Computed values

Task: estimate the DFT-LDA result for Y_Au in tetragonal Nb3Au2 (space group I4/mmm, tetragonal) (substituted fraction x = 1/10).
Answer: DOS within ~0.4 eV of EF 0.734 states/eV per atom

Q: What does PET-MAD-S 1.6 (machine-learned potential) give for Rb_Ba in tetragonal BaSe2S (space group P-42_1m, tetragonal) (substituted fraction x = 1/8)?
A: The ΔE_sub is 2.51 eV.

Q: What does HSE03 give for Zr_Ti (site 2 of 2) in tetragonal Ti2MoAl5 (space group P4/mmm, tetragonal) (substituted fraction x = 1/8)?
A: The DOS within ~0.4 eV of EF is 0.454 states/eV per atom.

Q: What does HSE06 hybrid DFT give for In_Cu (site 1 of 2) in kesterite-type Cu2ZnGeS4 (substituted fraction x = 1/8) (remark: doubtful: it includes the strain energy of another functional's geometry)?
A: The ΔE_sub is 2.87 eV.

Task: estimate the HSE06 hybrid DFT result for Nb_Ta in tetragonal Ba3Ta2O7 (space group I4/mmm, tetragonal) (substituted fraction x = 1/4) (remark: doubtful: it includes the strain energy of another functional's geometry).
Answer: ΔE_sub 0.02 eV

Q: What does r2SCAN+rVV10 give for Ge_As (next to 3 Ir and 6 Zr) in trigonal ZrIrAs (space group P31m, trigonal) (substituted fraction x = 1/9) (remark: doubtful: it includes the strain energy of another functional's geometry)?
A: The ΔE_sub is -0.10 eV.

Task: estimate the DFT (PBEsol) result for rhombohedral ScCu9Ga2 (space group R-3m, rhombohedral).
Answer: DOS within ~0.4 eV of EF 0.478 states/eV per atom

Q: What does PET-OMat-S (machine-learned potential) give for neutral Rh_i in trigonal Zr6RhSb2 (space group P31m, trigonal) (27-site supercell, all Δμ = 0 relative to the elemental phases)?
A: The formation energy E_f is 1.23 eV.

Task: estimate the r2SCAN meta-GGA result for C substituting for Si (site 1 of 7) in Sn4Ge5Si7 (space group Cm) (1 in 14).
Answer: ΔE_sub 2.13 eV

Task: estimate the MACE-MPA-0 (machine-learned potential) result for a neutral La-on-Ni antisite (site 1 of 5) in LaScNi10 (space group Pmmm) (24-atom cell, from the pure elements).
Answer: formation energy E_f 1.34 eV

When Cu2ZnGeSe4 (phase not stated) is measured, the band gap is 1.57 eV (300 K, direct, average or recommended value).
Q: What does PBE0 give for orthorhombic Cu2ZnGeSe4 (space group Fmm2, orthorhombic)?
A: The calculated Eg is 1.53 eV.

Task: estimate the PET-OMAD-S (machine-learned potential) result for monoclinic WSi3C4 (space group Cm, monoclinic).
Answer: E_f 0.15 eV/atom

Task: estimate the r2SCAN meta-GGA result for the (11-20) surface of NbCu2 (space group P6/mmm) (6.4 Å film).
Answer: average nearest-neighbor distance 2.509 angstrom, z_max − z_min of the slab's atomic positions 4.336 angstrom and shortest nearest-neighbor distance 2.473 angstrom

Q: What does DFT (PBEsol) give for orthorhombic CdSeO4 (100) (space group Pmn2_1, orthorhombic) (6.6 Å slab)?
A: The γ_surf is 0.35 J/m^2.

Task: estimate the r2SCAN meta-GGA result for Se_As (next to 4 In) in triclinic In4Ga3As3Sb4 (space group P1, triclinic) (substituted fraction x = 1/6) (remark: doubtful).
Answer: ΔE_sub -0.06 eV

Q: What does PET-MAD-S 1.6 (machine-learned potential) give for tetragonal Fr2HgF2Cl2 (space group I4/mmm, tetragonal) (remark: without LO-TO splitting)?
A: The highest Γ-point phonon frequency is 215 cm^-1.

Task: estimate the PET-MAD-S 1.6 (machine-learned potential) result for KMg2Cd2As3 (space group R-3m).
Answer: volume 25.4 Å^3/atom

Task: estimate the r2SCAN meta-GGA result for neutral V_Mn (next to 4 Nb and 4 Ti) in tetragonal Ti2NbMn3 (space group P4/mmm, tetragonal) (24-site supercell, all Δμ = 0 relative to the elemental phases) (remark: doubtful).
Answer: formation energy E_f 1.69 eV

Q: What does optB88-vdW give for orthorhombic Nb7Mo5 (space group Cmmm, orthorhombic)?
A: The DOS within ~0.4 eV of EF is 0.829 states/eV per atom.

Task: estimate the r2SCAN+rVV10 result for As_Te (6-fold site) in orthorhombic BaCaMnTe3 (space group Cmcm, orthorhombic) (substituted fraction x = 1/18) (remark: not the ground state; doubtful: it includes the strain energy of another functional's geometry).
Answer: ΔE_sub 1.32 eV

Task: estimate the DFT (PBEsol) result for a neutral H interstitial in CaLa2Ru (space group C2/m) (24-atom cell, from the pure elements).
Answer: formation energy E_f -0.78 eV

Q: What does PET-OMat-S (machine-learned potential) give for triclinic Ga2Al2TeSe5 (space group P1, triclinic)?
A: The volume is 27.1 Å^3/atom.

Q: What does r2SCAN+D3(BJ)-ATM give for Cl_O in monoclinic Cs2TeO2F4 (space group C2/m, monoclinic) (substituted fraction x = 1/8)?
A: The ΔE_sub is 0.88 eV.

Q: What does DFT-LDA give for orthorhombic CsPbI3 (110) (space group Cmcm, orthorhombic) (9.0 Å slab) (remark: doubtful: it includes the strain energy of another functional's geometry)?
A: The γ_surf is 0.20 J/m^2.

Q: What does MACE-MPA-0 (machine-learned potential) give for Nb_Mo in trigonal Na3MoCl6 (space group P-31c, trigonal) (substituted fraction x = 1/4)?
A: The ΔE_sub is -0.85 eV.

Task: estimate the r2SCAN meta-GGA result for triclinic ZrTiSi4 (010) (space group P-1, triclinic) (5.0 Å slab).
Answer: average nearest-neighbor distance 2.468 angstrom, z_max − z_min of the slab's atomic positions 3.926 angstrom and shortest nearest-neighbor distance 2.382 angstrom

Q: What does r2SCAN meta-GGA give for Sc_Nb (6-fold site) in tetragonal Nb3Si2 (space group P4/mbm, tetragonal) (substituted fraction x = 1/18)?
A: The DOS within ~0.4 eV of EF is 0.504 states/eV per atom.

Q: What does DFT (PBEsol) give for orthorhombic Y2PdAuAl4 (010) (space group Amm2, orthorhombic) (10.9 Å slab)?
A: The DOS within ~0.2 eV of EF is 0.432 states/eV per atom.

Q: What does EAM (force field) give for rhombohedral Ag2Cu3 (space group R-3m, rhombohedral)?
A: The elastic tensor component C44 is 36.46 GPa, the isotropic Poisson ratio (VRH) is 0.349, the vL (polycrystal) is 4.640 km/s, the S-wave velocity of the polycrystalline material is 2.234 km/s and the θD^el is 309.5 K.

Experiment gives CrSbS3 (Pnma) a band gap of 0.9 eV (resistivity against temperature) and an ordered moment of 2.37 μB (for Cr, neutron powder diffraction).
Q: What does B3LYP give for orthorhombic CrSbS3 (space group Pnma, orthorhombic)?
A: The calculated largest energy gap near the Fermi level is 2.297 eV, the calculated HOMO-LUMO gap is 2.297 eV and the largest local magnetic moment (spin contribution) is 2.974 Bohr magnetons.

Task: estimate the DFT-LDA result for Nb_Ti (site 5 of 5) in tetragonal Ti5Ga11 (space group P4mm, tetragonal) (x_Nb = 20%).
Answer: DOS within ~0.4 eV of EF 0.424 states/eV per atom

Q: What does r2SCAN meta-GGA give for B substituting for C (site 2 of 5) in TiSi3TaC5 (space group P3m1) (1 in 20)?
A: The lattice parameter a is 3.210 angstrom, the lattice constant c is 13.22 angstrom, the avg. dopant–NN distance (4 neighbors) is 1.972 angstrom and the change in cell volume per atom is 1.081 %.